Calculated properties

Calculations on orthorhombic ordered Mg<sub>0.5</sub>Hg<sub>0.5</sub>Se<sub>0.5</sub>Te<sub>0.5</sub> [No. 25] with HSE06@PBE yield a computed band-gap energy of 1.21 eV.

With PET-OMat-S (machine-learned potential), we obtain for monoclinic IrRh<sub>5</sub>Al<sub>8</sub> [No. 10] (-1.5% isotropic strain within the (001) plane) a ΔE vs. the undeformed cell of 5.167 meV per atom and a ⟨σ<sub>∥</sub>⟩ (tension positive) of -3.772 GPa.

Calculations on orthorhombic Rb<sub>2</sub>PdBrCl<sub>2</sub>I [No. 38] with PET-OMat-S (machine-learned potential) yield an E<sub>f</sub> of -1.38 eV/atom.

When unstrained AgHgPS4 (Pc) is measured, the band gap is 2.63 eV (optical band gap). Calculations on tetragonal AgHgPS<sub>4</sub> [No. 82] (at the lattice parameters of NaHgPS<sub>4</sub>) with HSE06 yield a computed smallest valence-to-conduction band gap at the same k-point of 2.626 eV and a hole effective mass (harmonic mean over directions) of 0.882 m0.